MgCd₂S₃ [P3m1] / HSE06@PBE / calculated band gap 2.55 eV
TaRuCo₂ [P4/mmm] / LDA / calculated band gap 0.00 eV
aluminium (Al), at 3 GPa / rSCAN / calculated band gap 0.00 eV [experiment: Al (Fm-3m) at ambient pressure: band gap 0 eV (a metal, no gap)]
dimagnesium silicide (Mg₂Si) [Fm-3m], uniaxial [001] strain of +1.5% / HSE03 / calculated band gap 0.41 eV [experiment: unstrained Mg2Si (cubic, Fm-3m): band gap 0.77 eV]
Ti3NbH8 [Pm-3m] / PBE / calculated band gap 0.00 eV
LuInO₃ [R-3c] / PBEsol / calculated band gap 1.31 eV
copper (Cu) / revPBE / calculated band gap 0.00 eV [experiment: band gap 0 eV (a metal, no gap)]
RhMg [Pm-3m], on the lattice of RhAl / PBEsol / calculated band gap 0.00 eV
nickeline (nickel monoarsenide) [P6₃/mmc], under biaxial strain of +2% in the (0001) plane, other dimensions fixed / LDA / calculated band gap 0.00 eV [experiment: unstrained NiAs (niccolite, P63/mmc): band gap 0 eV (metallic, no gap)]
LaMgBN [P4/nmm] / PBEsol / calculated band gap 0.00 eV
antifluorite dimagnesium germanide / HSE06+D3(BJ) / calculated band gap 0.52 eV [experiment: band gap 0.53 eV (300 K, indirect)]
zinc-blende GaP [F-43m], +1.5% biaxial strain in the (001) plane / GW (G0W0 from PBEsol) / calculated band gap 1.80 eV [experiment: unstrained GaP (F-43m): band gap 2.26 eV (300 K)]